Calculations on TiOCl [Pmmn] with r2SCANh yield a modulus of elasticity in shear (isotropic) of 21.2 GPa, an effective isotropic Young modulus Y of 51.3 GPa, a polycrystalline Poisson's ratio ν of 0.210, a stiffness matrix element C11 of 95.0 GPa, a stiffness matrix element C12 of 28.2 GPa and a stiffness matrix element C13 of 7.8 GPa.

Calculations on demicheleite-(Br) (BiSBr) (lattice parameters and atomic positions from r2SCAN+rVV10) with HISS yield a computed minimum direct band gap of 3.13 eV. In the lab, BiSBr (Pnma) shows a smallest direct gap of 2.25 eV (nanostructure, optical absorption).

Calculations on InSb2Se4Br [C2/m] with r2SCAN+rVV10, corrected for spin-orbit coupling yield a heat of formation of -0.50 eV atom⁻¹.

Calculations on orthorhombic Sb₂Se₃ with r2SCAN+D4 yield a heat of formation of -0.29 eV atom⁻¹. In the lab, it shows a formation enthalpy of -127.9 kJ/mol (powder, 298.15 K, direct-synthesis block calorimetry).

Calculations on D022 NbAl₃ with vdW-DF3-opt2 yield a heat of formation of -0.42 eV atom⁻¹.

Calculations on monoclinic thallium mercury telluride Tl₂Hg₃Te₄ [C2/c] with HSE06 yield a computed bandgap of 1.49 eV. When it is measured, the optical gap is 0.9 eV (at an unstated temperature).

With HSE06, we obtain for the cadmium telluride CdTe (remark: of the electrons alone, at long wavelengths) a refr. index of 2.66 and a linear birefringence of 0.000. In experiments on it, the refractive index is 2.75 (at 1400 nm).

Calculations on CsCl-type TmCd [Pm-3m] with RPBE yield a cell volume per atom of 26.2 A^3/atom. As measured, it has a volume of 24.21 Å³/atom (diffraction).

Calculations on CeS [Fm-3m] with revPBE+D3 yield a stiffness matrix element C33 of 277 GPa, a stiffness matrix element C44 of 27.5 GPa and a stiffness matrix element C66 of 27.5 GPa.

With HSE06, we obtain for zircon-type YAsO₄ a cell volume per atom of 13.1 A^3/atom. As measured, it has a volume of 12.40 Å³/atom (diffraction).

Calculations on lacunar spinel GaV₄Se₈ [F4̄3m] with optB86b-vdW yield a spin magnetic moment μS on the vanadium atom of 1.16 μB.

Calculations on Sc5Ge3 [P63/mcm] with r2SCAN+rVV10 yield a cell volume per atom of 19.9 A^3/atom.

With PBEsol, we obtain for rock-salt YbS a heat of formation of -2.23 eV atom⁻¹. Measurements on YbS (Fm-3m) find a formation enthalpy of -97.9 kcal/mol, or -2.12 eV/atom (298 K).

Calculations on Ti2SnC MAX phase [P63/mmc] with HSEsol yield a modulus of elasticity in shear (isotropic) of 109 GPa, an effective isotropic Young modulus Y of 267 GPa, a polycrystalline Poisson's ratio ν of 0.218, a stiffness matrix element C11 of 306 GPa, a stiffness matrix element C12 of 97.2 GPa and a stiffness matrix element C13 of 77.5 GPa. Measurements on Ti2SnC (P63/mmc) find a shear modulus of 83.9 GPa, a Young's modulus of 207.4 GPa and a Poisson's ratio of 0.24.

Calculations on orthorhombic sodium boride NaB₁₅ [Imma] with HSE06 yield a computed bandgap of 0.49 eV.

With PBE, we obtain for monoclinic CuHg(SeO₃)₂ [P2₁/c] (remark: it relaxed far from the starting structure) a cell volume per atom of 17.8 A^3/atom. Measurements on CuHg(SeO3)2 (P21/c) find a volume of 14.51 Å³/atom (293 K, diffraction).

Calculations on CsMnBr3 [P63/mmc] with PBE+U yield a spin magnetic moment μS on the manganese atom of 4.57 μB. Experiment gives it an ordered moment of 3.3 μB (for Mn, neutron diffraction).

Calculations on beryllonite (NaBePO₄) with r²SCAN yield a high-frequency dielectric constant ε∞ of 2.43.

With HSE06+D3, we obtain for T′-phase Nd₂CuO₄ an εs of 15.1. Measurements on Nd2CuO4 (I4/mmm) find a static permittivity of 19.3 (single crystal, in the basal plane, 300 K, infrared reflectance).

With BLYP, we obtain for cubic potassium fluoride KF [Fm3̄m] a high-frequency dielectric constant ε∞ of 1.93. Experimentally, it has an electronic permittivity of 1.85.

Calculations on orthorhombic IrSi with HSE06 yield a lattice parameter along the a axis of 5.565 angstrom, a unit-cell parameter b of 3.143 angstrom and a c-axis length of 6.345 angstrom. As measured, it has a = 5.558, b = 3.211, c = 6.273 Å (diffraction, on the paper's own axes).

With LC-ωPBE, we obtain for HgCl2 [Pnma] (on the r2SCAN+rVV10 structure) a computed minimum direct band gap of 9.64 eV. Experiment gives HgCl2 (Pnma) a band gap of 4.4 eV.

Calculations on half-Heusler LaPdBi with r2SCAN+rVV10 yield a heat of formation of -1.09 eV atom⁻¹.

With HSE06+D3, we obtain for Ti3O5(OH)2 [C2/m] a heat of formation of -2.56 eV atom⁻¹.

Calculations on Cu3N [Pm-3m] with r²SCAN yield a heat of formation of 0.26 eV atom⁻¹. In experiments on Cu3N (Pm-3m), the formation enthalpy is 74.4 kJ/mol (D0_9, 298.15 K).

Calculations on monoclinic KLuW₂O₈ with PBE+U yield a computed bandgap of 3.67 eV.

With LAK, we obtain for orthorhombic barium lanthanum indium selenide BaLa₂In₂Se₇ [Pbam] a computed minimum direct band gap of 1.78 eV.

With r2SCANh, we obtain for monoclinic calcium vanadium oxide CaV₂O₆ [C2/m] a high-frequency dielectric constant ε∞ of 3.54.

Calculations on monoclinic cesium mercury iodide Cs₂Hg₃I₈ [Cm] (lattice parameters and atomic positions from r2SCAN+rVV10) with G0W0@r2SCAN yield a computed minimum direct band gap of 3.36 eV.

Calculations on orthorhombic Ag₂SO₄ [Fddd] with r²SCAN yield an E_coh of 3.83 eV atom⁻¹.

With rVV10, we obtain for monoclinic sodium vanadium oxide NaV₂O₄ [C2/c] (remark: in its own antiferromagnetic order) a magnetic moment of 0.00 μB per atom.

With r2SCANh, we obtain for Cr2O3 [R-3c] (on the r2SCAN+U structure) a computed minimum direct band gap of 4.03 eV. In experiments on Cr2O3 (corundum, R-3c), the smallest direct gap is 3.2 eV (film, 300 K, UV-Vis-IR absorption).